At the PBEsol level, double perovskite cesium sodium yttrium chloride shows a volume of 30.2 Å³/atom. As measured, Cs2NaYCl6 (Fm-3m) has a volume of 30.97 Å³/atom (diffraction).
At the PBEsol level, InAlS3 [R-3] shows an elastic constant C13 of 54.11 GPa, an elastic constant C33 of 144.0 GPa, an elastic constant C44 of 28.08 GPa, a Poisson's ratio (Hill average) of 0.324, a longitudinal speed of sound in a polycrystal of 5.812 km/s and a transverse speed of sound in a polycrystal of 2.968 km/s.
At the PBEsol level, ordered Hf0.5Ti0.5O2 [P2_12_12] shows a volume of 11.1 Å³/atom.
At the Tersoff (force field) level, diamond cubic silicon [Fd-3m] (1.5 GPa) shows a longitudinal speed of sound in a polycrystal of 8.559 km/s, a transverse speed of sound in a polycrystal of 4.678 km/s and an elastic Debye temperature of 574.6 K. Measurements on Si (Fd-3m) at ambient pressure find a longitudinal speed of sound of 8.97 km/s. Measurements on Si (cubic, Fd-3m) at ambient pressure find a transverse speed of sound of 5.344 km/s (0 K). Measurements on Si (diamond, Fd-3m) at ambient pressure find a Debye temperature of 640 K (300 K).